Simulation summary

r2SCAN meta-GGA predicts that hexagonal ordered Ta₀.₅Nb₀.₅C in P6̄m2 has a computed energy band gap of 0.00 eV.
DFT (PBE) predicts that B2 PdCu in Pm-3m has an intraband plasma frequency ωp (isotropic average) of 5.701 eV, a ρ × λ (directional average) of 9.674 10⁻¹⁶ Ω m² and a Hill-averaged Poisson ratio of 0.365.
DFT (PBEsol) predicts that Si (pressurized to 4.5 GPa) has an average high-frequency dielectric constant of 13.24, an isotropic average of the lattice thermal conductivity tensor at room temperature of 124.0 W/(m K), a mean phonon thermal conductivity κph at room temperature, excluding phonon-isotope scattering of 131.1 W/(m K), a polarization-averaged long-wavelength refractive index of 3.639 and a double refraction (ne − no) of 0.000. As measured, Si (Fd-3m) at ambient pressure has an electronic permittivity of 11.7 (from n squared), a thermal conductivity of 149 W/(m K) (from heat flux at 100 K/cm gradient) and a refractive index of 3.4 (rounded).
GW (G0W0 from PBE) predicts that tetragonal Al₂N₄ScY in P4mm has a computed direct band gap of 1.018 eV.
DFT (PBEsol) gives K2PdC2 in P-3m1 (remark: doubtful) a hole conductivity effective mass (directional harmonic mean) of 0.732 m_0.
HSE06+D3(BJ) predicts that rock-salt CaS has a computed energy band gap of 3.34 eV. In experiments on it, the band gap is 4.43 eV (NaCl type, single crystal, 2 K, indirect, X conduction band to Γ valence band).
r2SCAN meta-GGA predicts that cubic BPbTi₃ in Pm3̄m (lattice parameters set to Sc₃BPb values) has a total magnetic moment per atom of 0.51 μB per atom.
DFT (PBEsol) predicts that alpha-NaFeO2-type InNaO₂ in R3̄m (lattice parameters set to CuInO₂ values) has a CBM effective mass of 0.26 m_0.
DFT (PBEsol) predicts that tetragonal Al₃Mo₂ in I4/mmm has an average volume per atom of 15.1 Å³ per atom.
AM05+SOC predicts that hexagonal N₃VW₂ in P6̄m2 has an average DOS within approximately ±0.2 eV of the Fermi level of 0.470 states/eV per atom.
rSCAN predicts that trigonal BeS₂Zn in P3m1 (-2% axial strain in the [0001] direction) has a CBM effective mass of 0.47 m_0.
r2SCAN meta-GGA predicts that GaP (under biaxial strain of -1.6% in the (001) plane) has a CBM effective mass of 0.30 m_0. Measurements on unstrained GaP (zincblende, F-43m) find an electron mass of 0.35 m_e (X minimum).
DFT (PBEsol) gives tetragonal Ru₂TaTi in P4/mmm an average DOS within approximately ±0.2 eV of the Fermi level of 0.838 states/eV per atom, a mean Fermi speed of 3.403 10⁵ m/s, a shear modulus (VRH average) of 80.71 GPa, a VRH-averaged elastic modulus E of 218.9 GPa, an elastic constant C11 of 367.6 GPa and an elastic constant C12 of 175.2 GPa.
PBE0@PBE predicts that hexagonal NaNbS₂ in P6₃/mmc ([0001] axis strained by -1.5%, remaining dimensions unchanged) has a computed direct band gap of 2.662 eV.
DFT (PBE) gives tetragonal BiLi₆Sb in P4/mmm (superlattice period 1 + 1) a hole conductivity effective mass (directional harmonic mean) of 0.242 m_0.
DFT (PBEsol) predicts that monoclinic BaBrNSr in P2/m has an average volume per atom of 26.2 Å³ per atom.
r²SCAN+D3(BJ) predicts that CdMgSe2 in P3m1 has a computed energy band gap of 1.94 eV.
r2SCAN meta-GGA gives CrB-type BNb an average volume per atom of 11.4 Å³ per atom. In the lab, it shows a volume of 11.39 Å³/atom (diffraction).
PBEsol+D3 predicts that tetragonal Al₂AsInP₂ in I4̄m2 (under biaxial strain of -3% in the (001) plane) has an energy difference ΔE with respect to the unstrained lattice of 14.25 meV atom⁻¹ and an average of the two in-plane principal stresses (tension taken as positive) of -3.458 GPa.
DFT (PBEsol) gives hexagonal MoN₃Ta₂ in P6̄2m an elastic constant C33 of 650.1 GPa, an elastic constant C44 of 163.6 GPa, an intraband plasma frequency ωp (isotropic average) of 4.426 eV, a ħω_p,ab of 3.741 eV, a c-axis Drude plasma frequency of 5.548 eV and a ρ × λ (directional average) of 10.23 10⁻¹⁶ Ω m².
MACE-MPA-0 (machine-learned potential) predicts that Heusler AlCu₂Zr has a shear modulus (VRH average) of 58.80 GPa, a VRH-averaged elastic modulus E of 154.0 GPa, an elastic constant C11 of 185.5 GPa, an elastic constant C12 of 109.0 GPa, an elastic constant C44 of 78.48 GPa and a Hill-averaged Poisson ratio of 0.309.
DFT (PBEsol) predicts that hcp Li in P63/mmc has an elastic-constant Debye temperature TD of 353.4 K. Experimentally, Li (P63/mmc) has a Debye temperature of 355 K (hcp, calorimetric).
HSE06@PBE gives vacancy-ordered double perovskite Cl₆PtRb₂ in Fm3̄m a computed direct band gap of 3.213 eV.
r²SCAN0 gives 2H-S₂Sn (under biaxial strain of -1% in the (0001) plane) a computed direct band gap of 3.629 eV. As measured, unstrained S2Sn (CdI2 type (C6), P-3m1) has a smallest direct gap of 2.88 eV (direct transition, optical absorption).